First-principles data

PBEsol predicts that AlH3 (R-3c) (at 4.5 GPa) has a compression modulus of 59 GPa. When AlH3 (R-3c) at ambient pressure is measured, the bulk modulus is 47.9 GPa (298 K, DAC XRD compression).
PBEsol gives YCu (Pm-3m) a compression modulus of 78 GPa. In experiments on it, the bulk modulus is 70.1 GPa (single crystal, from measured single-crystal elastic constants).
PBEsol gives AlHfCN (R3m) a compression modulus of 230 GPa.
r2SCAN predicts that ordered AlAs0.5Sb0.5 (P-4m2) has a compression modulus of 64 GPa.
PBEsol predicts that YTiGa (P4/nmm) has a compression modulus of 80 GPa.
PBEsol predicts that rhombohedral Ni3Se2 (R32) has a compression modulus of 125 GPa.
PET-OMAD-S (machine-learned potential) gives PbMgSeTe (R3m) a compression modulus of 49 GPa.
LDA gives ordered Mg0.5Hg0.5Se (P-4m2) a compression modulus of 54 GPa.
PBEsol gives ordered ZnS0.5Te0.5 (R3m) (ε_biax = +0.75% in the (0001) plane) a compression modulus of 58 GPa.
PBEsol gives YTaO4 (I41/amd) a compression modulus of 137 GPa.
PBEsol gives α-LiAlO2 (R-3m) a compression modulus of 148 GPa.
PBE predicts that ordered Zr0.5Hf0.5N (P-6m2) has a compression modulus of 253 GPa.
PBEsol predicts that KYS2 (R-3m) (external pressure of 2 GPa) has a compression modulus of 56 GPa.
PBEsol gives ordered Ta0.5Nb0.5Mo (P4/mmm) a compression modulus of 241 GPa.
PET-OMAD-S (machine-learned potential) predicts that AlB2-type TaB2 has a compression modulus of 268 GPa. Experimentally, it has a bulk modulus of 336.3 GPa (AlB2-type hexagonal, powder, equation of state from high-pressure X-ray diffraction).
PBEsol predicts that Zn2HgSeTe2 (I-4m2) has a compression modulus of 51 GPa.